Computed values

When MoPt4 (I4/m) is calculated with PET-OMat-S (machine-learned potential), the compression modulus is 258 GPa.
We ran MACE-MPA-0 (machine-learned potential) on In5N2P2As (Imm2) and found that its shear modulus (VRH average) is 28.34 GPa, its isotropic Young's modulus in the Voigt–Reuss–Hill (VRH) scheme is 75.70 GPa, its Poisson's ratio from the Hill-averaged bulk and shear moduli is 0.336, its calculated Vickers hardness (empirical relation) is 4.279 GPa, its aggregate compressional wave velocity V_P is 4.572 km/s and its transverse wave speed c_T in a polycrystalline solid is 2.273 km/s.
When cubic strontium magnesium molybdate is calculated with r2SCAN, the E_form is -2.89 eV atom⁻¹.
We ran PBEsol on Sc2SSe2 (C2/m) and found that its compression modulus is 56 GPa.
When orthorhombic AlZr5 (#65) is calculated with SOGGA11, the average volume per atom is 22.1 Å³ per atom.
We ran WC on TaZnAl2 (I-4m2) and found that its average volume per atom is 15.4 Å³ per atom.
When tetragonal Hg2Si2Sr (#139) is calculated with HSE06, the average volume per atom is 23.1 Å³ per atom.
We ran WC on tetragonal AlIn2LaZn (#107) and found that its DOS near E_F (about ±0.2 eV) is 0.301 states/eV per atom.
We ran rVV10 on monoclinic PtS4Se2Sn2 (#12) (+0.5% biaxial strain in the (100) plane) and found that its lowest zone-center optical phonon frequency (negative if imaginary) is 51.38 cm⁻¹.
We ran PBEsol on cubic KRbTe (#216) and found that its average volume per atom is 47.2 Å³ per atom.
When orthorhombic HfGeO4 (hafnium germanate) (#31) is calculated with r2SCAN (remark: doubtful), the harmonic mean of the directional hole effective masses is 2.140 m_0.
When cubic S4TaTl3 (#217) is calculated with PET-OMat-S (machine-learned potential), the average volume per atom is 30.3 Å³ per atom. Measurements on it find a volume of 28.20 Å³/atom (diffraction).
When hexagonal ordered SrCuP0.5As0.5 (#187) is calculated with PET-OMat-S (machine-learned potential), the average volume per atom is 21.9 Å³ per atom.
When tetragonal AgLa2Y (#99) is calculated with LDA, the average volume per atom is 27.4 Å³ per atom.
When Heusler Co2FeSn (#225) is calculated with LDA, the net magnetic moment μ is 1.23 μB per atom. Experiment gives Co2FeSn (Fm-3m) a saturation moment per atom of 1.295 μB (film, 5 K, magnetometry).
We ran r2SCAN on orthorhombic Ba2CaO4Zn (#65) and found that its density ρ is 5.256 g/cm³, its average nearest-neighbor distance ⟨d_NN⟩ is 2.296 angstrom, its cell parameter a is 7.181 angstrom, its cell length b is 11.39 angstrom, its c is 3.432 angstrom and its average bond length from Ca to its 6 closest atoms is 2.582 angstrom.
We ran PET-MAD-S 1.6 (machine-learned potential) on monoclinic BGa2NP2 (#8) and found that its E_form is -0.39 eV atom⁻¹.
We ran r2SCAN on rhombohedral OSc3 (#167) and found that its cell parameter a is 5.641 angstrom, its c is 15.48 angstrom, its density ρ is 3.524 g/cm³ and its average nearest-neighbor distance ⟨d_NN⟩ is 2.243 angstrom.
When zinc-blende InP (F-43m) (+2% biaxial strain in the (110) plane) is calculated with LDA+SOC, the average volume per atom is 25.4 Å³ per atom. Measurements on unstrained InP (F-43m) find a volume of 25.27 Å³/atom (diffraction).
When tetragonal Sc3YZn4 (#123) is calculated with SevenNet-0 (machine-learned potential), the shear modulus (VRH average) is 18.68 GPa, the isotropic Young's modulus in the Voigt–Reuss–Hill (VRH) scheme is 51.42 GPa, the C11 is 95.22 GPa, the C12 is 51.73 GPa, the C13 is 60.12 GPa and the C33 is 88.50 GPa.
We ran HSE06 on trigonal Mg2SnTe3 (#164) (remark: doubtful: the gap is so narrow that the bands may be crossed or inverted) and found that its calculated lowest direct band-gap energy E_dir is 1.349 eV.
When monoclinic LuS4Ta (#13) is calculated with PBEsol, the lowest zone-center optical phonon frequency (negative if imaginary) is 65.85 cm⁻¹.
We ran r2SCAN on β-molybdenum monoboride (#63) (+3.6% biaxial strain in the (100) plane, other dimensions held) and found that its calculated band gap is 0.00 eV. As measured, unstrained MoB (β, Cmcm) has a band gap of 0 eV (metallic, no gap).
We ran GW (G0W0 from r2SCAN) on orthorhombic ordered KLi2P0.5Sb0.5 (#25) and found that its calculated band gap is 1.85 eV.
When tetragonal InRuSc2 (#123) (at 4.5 GPa) is calculated with HSE06, the average volume per atom is 18.5 Å³ per atom. As measured, InRuSc2 (P4/mmm) at ambient pressure has a volume of 19.23 Å³/atom (293 K, diffraction).
When monoclinic ClHK2O (#11) is calculated with PBEsol, the lowest zone-center optical phonon frequency (negative if imaginary) is 57.38 cm⁻¹, the average ε_∞ is 2.429 and the long-wavelength refractive index n_∞ averaged over polarisation directions is 1.558.
When orthorhombic Ca2SnTe3 (#71) is calculated with PBEsol, the lowest zone-center optical phonon frequency (negative if imaginary) is 51.38 cm⁻¹.
We ran BEEF-vdW on Heusler HfPd2Sn (Fm-3m) and found that its E_form is -0.66 eV atom⁻¹.
We ran r2SCAN on tetragonal BaGe3Pd (#107) and found that its DOS near E_F (about ±0.2 eV) is 0.366 states/eV per atom, its Drude ħω_p (rms average over x, y and z) is 4.966 eV, its unscreened plasma energy in the basal plane is 5.407 eV, its free-carrier plasma energy in the c direction is 3.940 eV, its direction-averaged resistivity scaling figure of merit (ρ_0λ) is 16.50 10⁻¹⁶ Ω m² and its in-plane ρ_0 × λ (⊥ c) is 14.66 10⁻¹⁶ Ω m².
We ran PBEsol on orthorhombic Si2TaTi (#31) and found that its average volume per atom is 14.7 Å³ per atom.
We ran MACE-MPA-0+D3(BJ) (machine-learned potential) on tetragonal BaCaLaNbO6 (#82) and found that its E_form is -3.16 eV atom⁻¹.
We ran PBEsol on rhombohedral AuNiYZn (#160) (remark: without LO-TO splitting) and found that its ω_max(Γ) is 221 cm⁻¹.